As measured, Nb3Au2 (I4/mmm) has a = 3.38, c = 15.18 Å (diffraction). With r²SCAN, we obtain for Nb3Au2 (space group No. 139) a lattice constant a of 3.402 Å and a lattice constant c of 15.285 Å. With r²SCAN, we obtain for GaN:Zn,Hf (4.17 and 4.17 cat%, respectively), layered hexagonal structure with the layers fixed flat (fully relaxed, single Ga44Zn2Hf2N48 SQS) (remark: not checked against measurements) a lattice constant a of 3.323 Å and a lattice constant c of 4.749 Å. With LDA, we obtain for w-AlN with 6.25% O on the anion sublattice and 2.08% compensating vacancies on the cation sublattice ((0001) film, ε_biaxial = 0%, Al47N45O3 per cell) (remark: not checked against measurements) a lattice constant a of 3.089 Å and a lattice constant c of 4.933 Å. With PBEsol, we obtain for rutile-structured TiO2 with In-for-Ti and Cl-for-O substitutions (1 and 1, respectively, per 8-f.u. supercell) (lowest-energy arrangement identified, zero stress, space group Cm (No. 8), axes of the ideal rutile cell with a ≤ b) (remark: not checked against measurements) a lattice constant a of 4.756 Å, a lattice constant b of 4.761 Å, a lattice constant c of 3.011 Å, a volume per formula unit of 33.99 Å³ and a largest deviation of a cell angle from 90° of 4.6 degrees.